[TASK] PbHgSn₂Se₄ (lead mercury tin selenide) [Cccm, orthorhombic]: electronic DOS in a window of about ±0.4 eV centered on the Fermi energy = 0.248 states/eV per atom
[DFT (PBEsol)] InGa₇P₅As₃ [Pm, monoclinic], neutral As-on-P antisite defect (site 3 of 5), 32-atom host supercell, chemical potentials taken from the elemental phases: E_f = 0.16 eV
[DFT (PBEsol)] CuTiO₃ (copper titanium oxide) [P-1, triclinic], neutral Ti-on-Cu antisite defect, 30 atoms/cell (remark: doubtful): net magnetic moment of the simulation cell (spin only) = 0.418 Bohr magnetons, highest spin moment of any atom = 0.384 Bohr magnetons
[HSE06+D3(BJ)] Sb₂S₂Se [C2/m, monoclinic], As at the S position (3-fold site), 1 of 12 replaced: calculated maximum gap around the Fermi energy = 1.172 eV, calculated gap between the highest occupied and lowest unoccupied levels = 0.000 eV [expt.: Sb2S2Se (alloy, Pnma): band gap = 1.42 eV (film, optical transmission)]
[HSE06 hybrid DFT] Pt₄S₃Se₄Te [Cm, monoclinic], neutral Pt-on-S antisite defect (site 3 of 3), 24-atom host supercell, chemical potentials taken from the elemental phases (remark: doubtful: it includes the strain energy of another functional's geometry): E_f = 0.93 eV
[r2SCAN meta-GGA] Pt-Au-Sn compound Pt₂AuSn₆ [P-31m, trigonal]: E_f = -0.27 eV atom⁻¹
[r2SCAN meta-GGA] Zr₆CuTe₂ (zirconium copper telluride) [P-62m, hexagonal], (10-10) surface plane, 6.6 Å thick: avg. NN distance r_NN = 2.796 Å, distance between the top and bottom atomic planes of the slab = 4.610 Å, shortest interatomic contact = 2.608 Å
[PET-OMat-S (machine-learned potential)] GdCoPbSi2 [Fmm2]: elastic Debye temperature θ_D = 238.9 K
[DFT (PBEsol)] A15 V₃Pd [Pm-3n, cubic]: electronic DOS in a window of about ±0.4 eV centered on the Fermi energy = 1.331 states/eV per atom
[r2SCAN meta-GGA] Ba₃Ge₂Si₂ [Immm, orthorhombic], neutral Si-site vacancy, 35-atom host supercell, chemical potentials taken from the elemental phases: E_f = 0.49 eV
[DFT (PBEsol)] Rh₆Al₂B (rhodium aluminum boride) [Fm-3m, cubic]: E_f = -0.53 eV atom⁻¹
[r2SCAN meta-GGA] WMo3Ru12 [P-6m2], neutral Ru vacancy (next to 3 Mo, 8 Ru and 1 W), 48-atom cell: mean outward displacement of first-shell atoms from the defect site = -0.018 Å, displacement d_max of the most displaced host atom = 0.047 Å